{"compound": "Ba2MgCu3Sb2P2", "space_group": "Pm", "system": "2 + 2 superlattice", "method": "PBEsol", "calculated electronic band gap [eV]": 0.00}
{"compound": "HfFeIr2Co2AlGa", "space_group": "#6", "system": "2/2 SL", "method": "HSE06", "calculated electronic band gap [eV]": 0.00}
{"compound": "HfFeAg4", "space_group": "F-43m", "method": "HISS", "calculated electronic band gap [eV]": 0.00}
{"compound": "SnBiSe3", "space_group": "#11", "method": "rev-vdW-DF2", "calculated electronic band gap [eV]": 0.00}
{"compound": "V6GaNi", "space_group": "#200", "system": "1/1 SL", "method": "MS-B86bl", "calculated electronic band gap [eV]": 0.00}
{"compound": "ZrSnSi2O8", "space_group": "#82", "system": "1/1 SL", "method": "DD-RSH-CAM", "calculated electronic band gap [eV]": 6.04}
{"compound": "ZnAs2 (zinc diarsenide)", "space_group": "#98", "method": "HSE06", "calculated electronic band gap [eV]": 1.12, "observed": "ZnAs2 (monoclinic, P21/c): band gap 1.05 eV (exciton optical spectroscopy)"}
{"compound": "Pb3NBi", "space_group": "P63/mmc", "method": "WC", "calculated electronic band gap [eV]": 0.00}
{"compound": "Mg2Pd3Au3", "space_group": "#25", "system": "1/1 SL", "method": "PBEsol", "calculated electronic band gap [eV]": 0.00}
{"compound": "LiIr2Si", "space_group": "#225", "method": "LDA (VWN)", "calculated electronic band gap [eV]": 0.00}
{"compound": "BaPbTi2O6", "space_group": "#99", "system": "1/1 SL", "method": "DD-PBE0", "calculated electronic band gap [eV]": 3.10}
{"compound": "NbCoSi", "space_group": "F-43m", "method": "MS-B86bl", "calculated electronic band gap [eV]": 0.99}
{"compound": "Y2RuZnC", "space_group": "P4/mmm", "method": "PBEsol", "calculated electronic band gap [eV]": 0.00}
{"compound": "Cu2InGaO4", "space_group": "R-3m", "system": "1 + 1 superlattice", "method": "vdW-DF2", "calculated electronic band gap [eV]": 0.68}
{"compound": "Sr2La2LiCuS2Te4", "space_group": "Amm2", "system": "1 + 1 superlattice", "method": "OFR2", "calculated electronic band gap [eV]": 1.08}
{"compound": "AgHgAlGaO4", "space_group": "#187", "system": "2/2 SL", "method": "WC", "calculated electronic band gap [eV]": 0.00}
{"compound": "ZrSnS2Te2", "space_group": "#8", "method": "HISS+SOC", "calculated electronic band gap [eV]": 0.00}
{"compound": "RuCoCuAl", "space_group": "#99", "method": "PBEsol+DMFT", "calculated electronic band gap [eV]": 0.00}
{"compound": "Ta2RhCu5", "space_group": "Amm2", "method": "HSE06", "calculated electronic band gap [eV]": 0.00}
{"compound": "Ti2W2Co2CuAg", "space_group": "#6", "system": "1/1 SL", "method": "HSE06", "calculated electronic band gap [eV]": 0.00}
{"compound": "LiHg2InSe2S2", "space_group": "P-4", "system": "2 + 2 superlattice", "method": "HSE06", "calculated electronic band gap [eV]": 1.53}
{"compound": "VCrGaC", "space_group": "#164", "method": "PBEsol", "calculated electronic band gap [eV]": 0.00}
{"compound": "Cr6SnGe", "space_group": "#187", "system": "1/1 SL", "method": "HSE06", "calculated electronic band gap [eV]": 0.00}
{"compound": "WMoRuRh", "space_group": "P4mm", "system": "3 + 3 superlattice", "method": "r2SCAN", "calculated electronic band gap [eV]": 0.00}